Computed values

- IrRh4(1 1 0) (I4/m), 12.7 Å thick layer: PBEsol near-Fermi-level density of states (DOS, window half-width ≈ 0.2 eV) 1.401 states/eV per atom
- Pd4AuZn5(1 1 0) (P4/mmm), 4.1 Å thick layer: r²SCAN near-Fermi-level density of states (DOS, window half-width ≈ 0.2 eV) 0.376 states/eV per atom
- Sc5Ge2Te2 (Cmce), arsenic on the germanium site, site fraction 1/8: LDA near-Fermi-level density of states (DOS, window half-width ≈ 0.4 eV) 0.834 states/eV per atom
- Ir2Ga9 (Pc), germanium on the gallium site (site 4 of 9), site fraction 1/36: PBEsol near-Fermi-level density of states (DOS, window half-width ≈ 0.4 eV) 0.229 states/eV per atom
- monoclinic wolframite ScNbO4, antimony on the niobium site, site fraction 1/4: HSE06 calculated largest gap near EF 5.097 eV, calculated occupied-unoccupied gap 5.097 eV [lab value: undoped ScNbO4 (monoclinic wolframite-type, P2/c): band gap 4.8 eV (powder, UV-vis diffuse reflectance)]
- Zr2Ti3Ni2 (C2/m), Co substituting for Ni, 1 in 8: HSE06 near-Fermi-level density of states (DOS, window half-width ≈ 0.4 eV) 0.642 states/eV per atom
- TiFeCuAl (F-43m): PET-OMat-S (machine-learned potential) modulus of rigidity (Hill average) 55.21 GPa, Hill Young's modulus EH 145.4 GPa, elastic stiffness coefficient c11 169.4 GPa, elastic stiffness coefficient c12 113.7 GPa, elastic stiffness coefficient c44 87.10 GPa, νH 0.317
- TiTaRuCo5 (Pmm2), neutral Co vacancy (site 5 of 5), 32-atom cell, from the pure elements: r2SCAN+rVV10 (remark: doubtful: it includes the strain energy of another functional's geometry) E_f 0.10 eV
- Na3Ba3As2Bi, thin film exposing the (10-10) face, film thickness ~7 Å, plane indexed on the ordered lattice: optB88-vdW (remark: doubtful: the gap is so narrow that the bands may be crossed or inverted) calculated min. direct gap 0.113 eV
- cubic double perovskite Sr2AlNbO6, ruthenium on the niobium site, site fraction 1/4: PBEsol substitution energy E_sub 6.82 eV
- CsLiTeBr4Cl2 (C2): BLYP+D3(BJ) V/N 35.3 Å3/atom
- Rb2VMnF6 (Fm-3m), neutral F vacancy, 30-atom cell: PBEsol cell spin magnetic moment 5 Bohr magnetons, highest spin magnetic moment among all atomic sites 4.060 Bohr magnetons
- Cs2TaF2Br4 (C2/m): r²SCAN enthalpy of formation -2.22 eV/atom
- Ca4Ag2InGa(11-20) (R-3m), 7.8 Å thick layer: r²SCAN near-Fermi-level density of states (DOS, window half-width ≈ 0.2 eV) 0.703 states/eV per atom
- CoPt2(1 1 0) (I41/amd), 4.0 Å thick layer: PBEsol+DMFT largest paramagnetic-state d-shell local moment at long times 1.848 Bohr magnetons, max. d-shell μ_inst 1.999 Bohr magnetons
- NiCu3Al6 (P3m1): r²SCAN cell length a 4.089 angstrom, unit-cell edge length c 9.830 angstrom, calculated density 4.796 g/cm3, average distance from each atom to its closest neighbor 2.431 angstrom, shortest interatomic distance 2.393 angstrom